Simulation summary

Crystal & Theory & Lattice constant a [Å] & Lattice constant c [Å] & expt. \\
\hline
PbO-type FeTe & revPBE+D3 & 3.589 & 6.153 & a = 3.827, c = 6.293 Å (295 K, powder X-ray diffraction) \\